DFT results

Calculations on a (110) slab of ZnTe (zinc telluride) (6.6 Å film) with DFT-PBE yield an E_vac − E_CBM of 3.57 eV. When ZnTe (F-43m) is measured, the electron affinity is 3.5 eV (approximate value).
Calculations on a Li2MnO2(0001) slab in P-3m1 (10.5 Å film) with PW91 yield an E_vac − E_CBM of 0.69 eV.
Calculations on a (010) slab of Ag2S (silver(I) sulfide) in Cmcm (13.9 Å film) with DFT (r2SCAN) yield an E_vac − E_CBM of 4.40 eV. Experimentally, Ag2S (P21/c) has an electron affinity of 3.66 eV.
With r²SCAN+rVV10, we obtain for the (110) surface of Cd2SSe in P4/mmm (5.5 Å film) an E_vac − E_CBM of 4.44 eV.
With DFT-PBEsol, we obtain for an AsGePZn(11-20) slab in R3m (3.9 Å film) an E_vac − E_CBM of 4.36 eV.
With HSE06@PBE, we obtain for a 2D sheet of 2H-tin(IV) sulfide in P-3m1 (3 layers) an E_vac − E_CBM of 4.96 eV. Measurements on SnS2 (P-3m1) find an electron affinity of 4.16 eV (single crystal, 300 K, slight surface contamination, possible band bending, XPS and IPES).
With DFT (LDA), we obtain for an Al3AsBi3In(010) slab in Cm (4.4 Å film) an E_vac − E_CBM of 3.73 eV.
With HSE03, we obtain for an AgCl2Li(10-10) slab in R-3m (7.5 Å film) an E_vac − E_CBM of 3.70 eV.
With hybrid DFT (HSE06), we obtain for a Pb4SSe3(110) slab in P4/mmm (15.1 Å film) an E_vac − E_CBM of 3.50 eV.
Calculations on a 2D sheet of Sb2Se3 (antimony(III) selenide) in Pnma (2 layers) with PBE+D3(BJ) yield an E_vac − E_CBM of 4.23 eV. As measured, Sb2Se3 (Pnma) has an electron affinity of 4.15 eV.
Calculations on a 2D sheet of Sb4Se3Te3 in Pm (2 layers) with HSE06@PBE (remark: doubtful) yield an E_vac − E_CBM of 4.61 eV.
With DFT-PBEsol, we obtain for a 2D sheet of HfPtSSe3 in Cm (2 layers) (remark: doubtful) an E_vac − E_CBM of 4.87 eV.
With HSE06@PBE, we obtain for a 2D sheet of H4MoN2Si in Amm2 (1 layer) an E_vac − E_CBM of 3.94 eV.
With DFT-PBE, we obtain for a CuPt-ordered AsGa2Sb(11-20) slab in R3m (4.2 Å film) an E_vac − E_CBM of 3.82 eV.
With HSE06@PBE, we obtain for the (100) surface of InAl2Sb3 in Imm2 (8.9 Å film) an E_vac − E_CBM of 3.69 eV.
With r²SCAN+D3(BJ)-ATM, we obtain for a 2D sheet of Hf3SSe5 in Cm (2 layers) an E_vac − E_CBM of 5.07 eV.
With hybrid DFT (HSE06), we obtain for a 2D sheet of MoS4W an E_vac − E_CBM of 4.00 eV.
With hybrid DFT (HSE06), we obtain for an AlN2Sc(11-20) slab in P3m1 (6.7 Å film) an E_vac − E_CBM of 1.82 eV.
Calculations on a CdMgO3Zn(010) slab in Cm (5.0 Å film) with r²SCAN+D3(BJ) yield an E_vac − E_CBM of 3.80 eV.
Calculations on a sheet of BiSbSTe2 in R3m (2 layers) with hybrid DFT (HSE06) (remark: doubtful) yield an E_vac − E_CBM of 4.03 eV.
With hybrid DFT (HSE06), we obtain for a Cd2SeTe(11-20) slab in P3m1 (9.1 Å film) an E_vac − E_CBM of 3.89 eV.
With DFT-PBE, we obtain for a 2D sheet of S4Sc4SeTe (remark: doubtful) an E_vac − E_CBM of 4.93 eV.
With PBE0@PBE, we obtain for the (010) surface of GeSiO4 in Cmmm (12.3 Å film) an E_vac − E_CBM of 4.54 eV.
With DFT-PBE, we obtain for the (110) surface of stishovite (SiO2) in P42/mnm (12.0 Å film) an E_vac − E_CBM of 4.03 eV. Measurements on SiO2 (amorphous) find an electron affinity of 0.9 eV (300 K, approximate).
Calculations on a (110)-oriented slab of KCl (potassium chloride) (about 11 Å thick, with Na for the outermost K) with DFT (r2SCAN) yield an E_vac − E_CBM of 1.93 eV.
Calculations on a (111) slab of diamond (carbon) (16.5 Å film, hydrogen-capped) with DFT-PBE yield an E_vac − E_CBM of 0.82 eV.
With DFT-PBE, we obtain for a (111) slab of Li2O (lithia) in Fm-3m (10.7 Å film) an E_vac − E_CBM of 0.99 eV.
Calculations on a sheet of AlBN2 with WC yield an E_vac − E_CBM of 1.94 eV.
With DFT-PBEsol, we obtain for the (001) surface of Mg5Zn2O7 in C2/m (13.2 Å film) an E_vac − E_CBM of 2.50 eV.
Calculations on a GeN4Si2(010) slab in P2_1/m (7.4 Å film) with DFT-PBE yield an E_vac − E_CBM of 4.72 eV.
With PBE0@PBE, we obtain for the (11-20) surface of Mg2Zn2S3Se in P3m1 (7.9 Å film) an E_vac − E_CBM of 2.75 eV.
Calculations on a 2D sheet of 3R-molybdenum ditelluride (2 layers) with HSE06@PBE (remark: doubtful) yield an E_vac − E_CBM of 3.42 eV. In experiments on MoTe2 (P63/mmc), the electron affinity is 4.14 eV (film, 5.6 nm, UPS valence edge combined with the Tauc gap).